DFT results

| crystal | symmetry | case | functional | remark | result | measured |
|---|---|---|---|---|---|---|
| NbVO5 | Cm | +3% biaxial strain in the (001) plane | PBEsol | - | mean electron effective mass 0.80 electron masses | - |
| KAgGeF$_6$ | F-43m | - | PBE | without LO-TO splitting | highest zone-center phonon frequency 558 cm⁻¹ | - |
| Rh6PbGe | P-6m2 | +2.4% biaxial strain in the (0001) plane, other dimensions held | PBE | - | density of states within about 0.2 eV of the Fermi level 0.912 states/eV per atom; energy relative to the unstrained cell 21.02 meV/atom; mean in-plane stress, positive in tension 8.582 GPa | - |
| Mg$_4$S$_2$SeTe | P3m1 | (0001)-plane biaxial strain: -1.5% | HSE06@PBE | - | calculated smallest direct gap 1.952 eV | - |
| Li-Au-Ga compound Li$_2$AuGa | F-43m | - | PET-MAD-S 1.6 (machine-learned potential) | without LO-TO splitting | highest zone-center phonon frequency 393 cm⁻¹ | - |
| LiMgN | Pnma | -4.5% biaxial strain in the (100) plane, other dimensions held | PBEsol | - | lowest optical phonon at the zone centre (negative if imaginary) 181.7 cm⁻¹; mean electronic relative permittivity 4.877 | - |
| tungsten molybdenum sulfide WMo$_3$S$_8$ | Pmm2 | (001)-plane biaxial strain: +0.8% | PBE+D3(BJ) | - | hole mass (harmonic mean over directions) 0.715 m_e; energy relative to the unstrained cell 0.851 meV/atom; mean in-plane stress, positive in tension 1.165 GPa | - |
| 4H-SiC | P6$_3$mc | (0001)-plane biaxial strain: -1.5% | PBEsol | without LO-TO splitting | highest zone-center phonon frequency 922 cm⁻¹ | unstrained SiC (3C (zinc blende), F-43m): highest zone-centre phonon 797.5 cm⁻¹ (292 K, FTIR reflectance) |
| Fe-Co-Pd compound Fe$_3$CoPd$_3$ | Cm | - | PBEsol | - | volume 13 Å³ per atom | - |
| Ta$_2$Mo$_2$S$_7$Se | P3m1 | (0001)-plane biaxial strain: -0.75% | PBE+D3(BJ) | - | strain normal to the (0001) plane 0.200 % | - |
| BiSBr | - | free-standing 2D crystal, in-plane strain: +0.75%, biaxial | HSEsol | - | calculated band gap 2.1 eV | - |
| Na3As | P63/mmc | - | LDA | - | volume 23 Å³ per atom | volume 25.17 Å³/atom (diffraction) |
| In-Ga compound In$_3$Ga | Cmmm | - | WC | - | formation energy 0.0 eV per atom | - |
| HfSiO4 | C2 | at 4 GPa | optB86b-vdW | - | mean electron effective mass 0.80 electron masses | - |
| tin silicide SnSi$_{11}$ | P-4m2 | - | GW (G0W0@PBE) | - | calculated smallest direct gap 0.795 eV | - |
| cesium silver gallium chloride Cs$_2$AgGaCl$_6$ | P-3m1 | +0.8% [0001] uniaxial strain | HSE06@PBE | - | calculated band gap 3.9 eV | - |